First-principles data

Within PET-MAD-S 1.6 (machine-learned potential), Na on the Rb site in AgKPRb (Amm2) (1 out of 8) is found to have a substitution energy E_sub of 0.12 eV.

Within HSEsol, the (110) surface of NbPd2 (I4/mmm) (7.1 Å film) is found to have a theoretical energy gap of 0.00 eV.

Within r2SCAN meta-GGA, Li on the Ni site in Ni2PtRuSi8 (P-1) (1 out of 6) is found to have a density of states N(E) averaged over approximately EF ± 0.4 eV of 0.251 states/eV per atom.

Within SOGGA, the (100) facet of Ag2Al2La (I4/mmm) (6.7 Å thick layer) is found to have a theoretical energy gap of 0.00 eV.

A neutral Al self-interstitial in Al4Au4Ba3 (I-42m) (supercell size: 33 atoms) was studied in r2SCAN meta-GGA, where its maximum displacement of a host atom from its unrelaxed position equals 1.041 Å.

The (001) facet of CoFeNi3 (Cmcm) (3.5 Å thick layer) was studied in HSE06 hybrid DFT, where its theoretical energy gap equals 0.00 eV.

Within WC, a freestanding sheet of HfMo2O8 is found to have an electron affinity of 5.36 eV.

Ga on the In site (site 1 of 3) in AuBiIn (P3m1) (1 out of 12) was studied in optB88-vdW, where its density of states N(E) averaged over approximately EF ± 0.4 eV equals 0.410 states/eV per atom.

MgMn2O6Sn (R3) was studied in HSE06 hybrid DFT, where its theoretical E_LUMO − E_HOMO equals 1.252 eV and its largest local magnetic moment (spin contribution) equals 4.231 Bohr magnetons.

A neutral S antisite on the Cd site in CdPb2SSe2 (I4mm) (vs. pure elements, 30 atoms/cell) was studied in r2SCAN+SOC (remark: doubtful: it includes the strain energy of another functional's geometry), where its ΔEf equals 2.72 eV.

Within HSE06 hybrid DFT, Cd5O8SnZn (Immm) (remark: doubtful: the cell and its end members may not have kept one structure) is found to have a ΔE_mix vs. Fm-3m Cd6SnO8 and Fm-3m Zn6SnO8 of 21.92 meV per atom.

Within r2SCAN meta-GGA, AlCr4Fe8Ga3 (P-43m) is found to have an average volume per atom of 12.6 Å³ per atom.

The (11-20) facet of BiPSc2 (P63/mmc) (7.6 Å thick layer) was studied in HSE06 hybrid DFT (remark: doubtful: it includes the strain energy of another functional's geometry), where its E_surf equals 1.09 J/m².

Within PBEsol+DMFT, Hf on the Ca site in Ca2CuO3 (Immm) (1 out of 10) is found to have a max. long-lived d moment (PM state) of 0.020 Bohr magnetons and a maximum instantaneous local moment of a d shell of 0.273 Bohr magnetons.

Within r2SCAN+rVV10, the (101) facet of Ge3La2O2Sc4 (I4/mmm) (8.4 Å thick layer) is found to have an E_surf of 1.40 J/m².

Within DFT (PBEsol), IrMg4PtSi2 (P-6m2) is found to have a ΔHf of -0.63 eV/atom.

The (100) surface of NaBGeO4 (I-4) (4.8 Å film) was studied in HSEsol+SOC, where its ionization potential equals 6.96 eV.

AlAs2In (P3m1) was studied in HLE16, where its theoretical energy gap equals 0.88 eV.

Within DFT-LDA, the (100) facet of As2Ga2InSb (I-4m2) (10.5 Å thick layer) (remark: doubtful: it includes the strain energy of another functional's geometry) is found to have an E_surf of 0.70 J/m².

The (100) facet of GaLa2Ni2 (C2/c) (13.6 Å thick layer) was studied in BEEF-vdW (remark: doubtful: it includes the strain energy of another functional's geometry), where its E_surf equals 0.97 J/m².

Within HISS, Hf on the Nb site (site 2 of 2) in Nb2PtS8Ti (P3m1) (1 out of 8) is found to have a density of states N(E) averaged over approximately EF ± 0.4 eV of 0.233 states/eV per atom.

Within DFT (PBEsol), Cd on the In site (11-fold site) in In3Y2 (Fdd2) (1 out of 18) is found to have a density of states N(E) averaged over approximately EF ± 0.4 eV of 0.713 states/eV per atom.

Te on the I site (next to 5 Na and 1 Tl) in I4Na3Tl (Cmmm) (25% Te-doped) was studied in HSE06 hybrid DFT, where its theoretical widest gap in the density of states around EF equals 2.841 eV and its theoretical E_LUMO − E_HOMO equals 0.000 eV.

B on the S site in sulphotsumoite (Bi3STe2) (1 out of 6) was studied in PET-OMAD-S (machine-learned potential) (remark: doubtful: it includes the strain energy of another functional's geometry), where its substitution energy E_sub equals 4.11 eV.

Within HSE06+D3, a freestanding sheet of GaTe (R-3m) (3L) is found to have a theoretical energy gap of 1.33 eV. When GaTe (C2/m) is measured, the band gap is 1.67 eV (nanostructure, 4 layers, room-temperature photoluminescence peak).

Within WC, the (110) facet of InRu2Ta (Fm-3m) (4.5 Å thick layer) is found to have a vacuum work function of 4.70 eV.

The (100) facet of In2Pd (I4/mcm) (13.1 Å thick layer) was studied in r2SCAN meta-GGA, where its density of states N(E) averaged over approximately EF ± 0.2 eV equals 0.393 states/eV per atom.

Within optB88-vdW, Zr substituting for Nb (site 1 of 2) in Nb3S4 (P-3m1) (1 in 12) is found to have a density of states N(E) averaged over approximately EF ± 0.4 eV of 0.307 states/eV per atom.

A neutral La antisite on the Cu site in Al7Cu2LaY2 (C2/m) (supercell size: 36 atoms) was studied in DFT (PBEsol), where its density of states N(E) averaged over approximately EF ± 0.4 eV equals 0.440 states/eV per atom.

The (11-20) surface of BaMoF6 (R-3m) (11.2 Å film) was studied in BEEF-vdW (remark: doubtful), where its largest local magnetic moment (spin contribution) equals 1.756 Bohr magnetons.

Within PBEsol+DMFT, Ga substituting for Al in HfFePtAl (F-43m) (1 in 8) is found to have a max. long-lived d moment (PM state) of 1.272 Bohr magnetons and a maximum instantaneous local moment of a d shell of 1.965 Bohr magnetons.

Co on the Fe site in Fe2O5Ti (C2/c) (1 out of 8) was studied in r2SCAN meta-GGA, where its total spin magnetic moment of the cell equals 1 Bohr magnetons and its largest local magnetic moment (spin contribution) equals 3.837 Bohr magnetons.